Simulation summary

Formula, Space group, Case, measured, Functional, Result
PdNb2S3Se3, "Cm, no. 8", [010] axis strained uniaxially by +1.6%, -, PBE+D3(BJ), lattice constant a 11.95 angstrom; lattice parameter b 3.332 angstrom; lattice parameter c 10.04 angstrom; D_calc 5.758 g/cm³; nearest-neighbor distance averaged over all atoms 2.460 angstrom; shortest Se nearest-neighbour distance 2.449 angstrom
NiAs-type molybdenum mononitride, "P6_3/mmc, no. 194", [0001] axis strained uniaxially by -1.2%, unstrained MoN (hexagonal): density = 9.18 g/cm³ (theoretical (full) density), PBE, lattice constant a 2.867 angstrom; lattice parameter c 5.605 angstrom; D_calc 9.151 g/cm³; nearest-neighbor distance averaged over all atoms 2.169 angstrom; shortest Mo nearest-neighbour distance 2.169 angstrom; longest center-to-vertex distance in the Mo coordination polyhedron 2.169 angstrom
WMo6, "R-3, no. 148", -, -, PBEsol, lattice constant a 11.73 angstrom; lattice parameter c 2.716 angstrom; D_calc 11.69 g/cm³; nearest-neighbor distance averaged over all atoms 2.714 angstrom; shortest Mo nearest-neighbour distance 2.713 angstrom; longest center-to-vertex distance in the Mo coordination polyhedron 2.718 angstrom
IrMn, "P4/mmm, no. 123", -, "a = 2.726, c = 3.643 Å (diffraction)", PBEsol, lattice constant a 2.664 angstrom; lattice parameter c 3.572 angstrom; D_calc 16.19 g/cm³; nearest-neighbor distance averaged over all atoms 2.596 angstrom; shortest Ir nearest-neighbour distance 2.596 angstrom; longest center-to-vertex distance in the Ir coordination polyhedron 2.664 angstrom
Cr2ZrTiN4, "Pmm2, no. 25", [010] axis strained uniaxially by +1.5%, -, PBEsol, lattice constant a 3.042 angstrom; lattice parameter b 4.336 angstrom; lattice parameter c 5.857 angstrom; D_calc 6.429 g/cm³; nearest-neighbor distance averaged over all atoms 2.071 angstrom; shortest N nearest-neighbour distance 2.026 angstrom
SrCaTa2O6, "I-42m, no. 121", -, -, PBEsol, lattice constant a 5.593 angstrom; lattice parameter c 8.047 angstrom; D_calc 7.726 g/cm³; nearest-neighbor distance averaged over all atoms 2.124 angstrom; shortest Ta nearest-neighbour distance 2.012 angstrom; longest center-to-vertex distance in the Ta coordination polyhedron 2.014 angstrom
CoPt2Ni, "P3m1, no. 156", (0001) in-plane biaxial strain of -1.5%, -, PBEsol, lattice constant a 2.624 angstrom; lattice parameter c 8.629 angstrom; D_calc 16.39 g/cm³; nearest-neighbor distance averaged over all atoms 2.510 angstrom; shortest Pt nearest-neighbour distance 2.605 angstrom; longest center-to-vertex distance in the Pt coordination polyhedron 2.914 angstrom
Mo6GaAl, Pm-3, -, -, PBEsol, lattice constant a 4.919 angstrom; D_calc 9.383 g/cm³; nearest-neighbor distance averaged over all atoms 2.531 angstrom
Mg2MnSe3, "C2/m, no. 12", (100) in-plane biaxial strain of +2%, -, PBEsol, lattice constant a 6.679 angstrom; lattice parameter b 11.70 angstrom; lattice parameter c 3.779 angstrom; D_calc 4.642 g/cm³; nearest-neighbor distance averaged over all atoms 2.700 angstrom; shortest Mn nearest-neighbour distance 2.686 angstrom
NaCrGe2O6 pyroxene, -, -, "a = 9.915, b = 8.844, c = 5.46 Å (298 K, diffraction structure refinement, on the paper's own axes)", PBE+U, lattice constant a 10.12 angstrom; lattice parameter b 8.970 angstrom; lattice parameter c 5.561 angstrom; lattice angle β of the conventional cell 107.7 degrees
ordered Si0.5Ge0.5, "I-4m2, no. 119", -, -, PBEsol, lattice constant a 4.931 angstrom; lattice parameter c 2.751 angstrom; D_calc 5.002 g/cm³; nearest-neighbor distance averaged over all atoms 2.559 angstrom; min. NN distance for Si 2.559 angstrom
KRb3Ni2O4, "Amm2, no. 38", -, -, PBE, lattice constant a 5.935 angstrom; lattice parameter b 5.941 angstrom; lattice parameter c 13.07 angstrom; D_calc 3.438 g/cm³; nearest-neighbor distance averaged over all atoms 2.165 angstrom; shortest O nearest-neighbour distance 1.697 angstrom
Li4Mn3O6F, "C2/m, no. 12", -, -, PBE+U, lattice constant a 9.187 angstrom; lattice parameter b 4.472 angstrom; lattice parameter c 6.416 angstrom; lattice angle β of the conventional cell 98.20 degrees
ordered InTe0.5S0.5, "Fmmm, no. 69", (001) in-plane biaxial strain of +0.5%, -, r2SCAN, lattice constant a 7.020 angstrom; lattice parameter b 11.81 angstrom; lattice parameter c 11.73 angstrom; D_calc 5.320 g/cm³; nearest-neighbor distance averaged over all atoms 2.835 angstrom; shortest Te nearest-neighbour distance 2.821 angstrom
natisite-type lithium titanosilicate, -, -, "a = 6.438, c = 4.4 Å (X-ray powder diffraction)", PBEsol, lattice constant a 6.434 angstrom; lattice parameter c 4.388 angstrom; D_calc 3.105 g/cm³; nearest-neighbor distance averaged over all atoms 1.745 angstrom; shortest Si nearest-neighbour distance 1.638 angstrom; longest center-to-vertex distance in the Si coordination polyhedron 1.638 angstrom
Sn5SiGe6, "P31m, no. 157", (0001) in-plane biaxial strain of -1%, -, PBE, lattice constant a 7.387 angstrom; lattice parameter c 7.107 angstrom; D_calc 5.227 g/cm³; nearest-neighbor distance averaged over all atoms 2.563 angstrom; shortest Sn nearest-neighbour distance 2.641 angstrom; longest center-to-vertex distance in the Sn coordination polyhedron 2.698 angstrom
L12 Fe3Pt, -, at a pressure of 12 GPa, "Fe3Pt (L12 cubic, Pm-3m) at ambient pressure: a = 3.75 Å (300 K)", PBE, lattice constant a 3.662 angstrom; D_calc 12.26 g/cm³; nearest-neighbor distance averaged over all atoms 2.590 angstrom; shortest Fe nearest-neighbour distance 2.590 angstrom; longest center-to-vertex distance in the Fe coordination polyhedron 2.590 angstrom; volume change -5.525 %
InGa2As3, "Imm2, no. 44", at a pressure of 1 GPa, -, PBEsol, lattice constant a 4.076 angstrom; lattice parameter b 12.23 angstrom; lattice parameter c 5.777 angstrom; D_calc 5.522 g/cm³; nearest-neighbor distance averaged over all atoms 2.464 angstrom; shortest Ga nearest-neighbour distance 2.437 angstrom
Nb2V2CN3, "Imm2, no. 44", [001] axis strained uniaxially by +1.5%, -, r2SCAN, lattice constant a 2.872 angstrom; lattice parameter b 11.02 angstrom; lattice parameter c 5.042 angstrom; D_calc 7.114 g/cm³; nearest-neighbor distance averaged over all atoms 2.123 angstrom; shortest Nb nearest-neighbour distance 2.134 angstrom
ordered TiSi0.5Ge0.5, "Pmmm, no. 47", -, -, PBE, lattice constant a 3.666 angstrom; lattice parameter b 3.791 angstrom; lattice parameter c 4.447 angstrom; D_calc 5.279 g/cm³; nearest-neighbor distance averaged over all atoms 2.637 angstrom; shortest Si nearest-neighbour distance 2.637 angstrom
rh-indium sesquioxide, -, (0001) in-plane biaxial strain of +1%, "unstrained In2O3 (hexagonal, R-3c): density = 7.311 g/cm³; unstrained In2O3 (α, corundum, R-3c): a = 5.487, c = 14.51 Å", PBE, lattice constant a 5.636 angstrom; lattice parameter c 14.62 angstrom; D_calc 6.875 g/cm³; nearest-neighbor distance averaged over all atoms 2.169 angstrom; shortest O nearest-neighbour distance 2.169 angstrom; longest center-to-vertex distance in the O coordination polyhedron 2.298 angstrom
fluorite-type nickel disilicide, -, (111) in-plane biaxial strain of +2%, "unstrained NiSi2 (cubic, Fm-3m): density = 4.89 g/cm³; unstrained NiSi2 (fluorite, Fm-3m): a = 5.395 Å", PBE, lattice constant a 5.489 angstrom; D_calc 4.618 g/cm³; nearest-neighbor distance averaged over all atoms 2.349 angstrom; shortest Ni nearest-neighbour distance 2.349 angstrom; longest center-to-vertex distance in the Ni coordination polyhedron 2.386 angstrom; relative change in the (111) interplanar spacing -1.552 %
Ag3AuIn4N4I4, "C2, no. 5", [010] axis strained uniaxially by +2.4%, -, PBE, lattice constant a 7.734 angstrom; lattice parameter b 13.31 angstrom; lattice parameter c 7.915 angstrom; D_calc 6.293 g/cm³; nearest-neighbor distance averaged over all atoms 2.338 angstrom; shortest Au nearest-neighbour distance 2.096 angstrom
RuCo2NiSi8, "P2/m, no. 10", -, -, PBE, lattice constant a 6.701 angstrom; lattice parameter b 3.831 angstrom; lattice parameter c 6.715 angstrom; D_calc 5.147 g/cm³; nearest-neighbor distance averaged over all atoms 2.327 angstrom; lattice angle β of the conventional cell 109.9 degrees